DFT results

platinum monogermanide (space group P6_3/mmc) by r2SCAN => shear modulus G 50 GPa, tensile modulus 137 GPa
L12 TaRh3 (space group Pm-3m) by r2SCAN => shear modulus G 166 GPa, tensile modulus 417 GPa
NdAgThTe4 (space group P2/m) by r2SCAN+rVV10 => shear modulus G 13 GPa, tensile modulus 33 GPa
MnFeRhSb2(PO4)6 (space group R3) by r2SCAN+U => shear modulus G 51 GPa, tensile modulus 126 GPa
Lu4Co7Ga (space group P-3m1) by r2SCAN => shear modulus G 25 GPa, tensile modulus 71 GPa
Ca4Ni3Sc(P2O7)4 (space group P1) by r2SCAN+U => shear modulus G 40 GPa, tensile modulus 103 GPa
BiIrSe (space group P2_13) by r2SCAN+rVV10 => shear modulus G 78 GPa, tensile modulus 197 GPa
Cs2Cd2O3 (space group P2_1/m) by r2SCAN => shear modulus G 16 GPa, tensile modulus 43 GPa
Ca3Sc8In3S16 (space group P63/mmc) by r2SCAN+rVV10 => shear modulus G 32 GPa, tensile modulus 80 GPa
HfTi2Sn3B2O9N2 (space group P312) by r2SCAN => shear modulus G 24 GPa, tensile modulus 59 GPa
Cu2CdGeO4 (space group P2/c) by r2SCAN => shear modulus G 46 GPa, tensile modulus 126 GPa
BaOs2B2 (space group I4/mmm) by r2SCAN => shear modulus G 38 GPa, tensile modulus 101 GPa
Pt3Si (space group P4/nmm) by PBEsol => shear modulus G 70 GPa, tensile modulus 193 GPa
rutile MgF2 (space group P42/mnm) by r2SCAN+rVV10 => shear modulus G 55 GPa, tensile modulus 141 GPa; vs lab value: shear modulus 54.7 GPa (298 K, ultrasonic pulse superposition), Young's modulus 138.5 GPa (tetragonal)
Ba5O4 (space group I4/m) by r2SCAN => shear modulus G 29 GPa, tensile modulus 72 GPa
Zn4VS5 (space group P1) by r2SCAN => shear modulus G 24 GPa, tensile modulus 64 GPa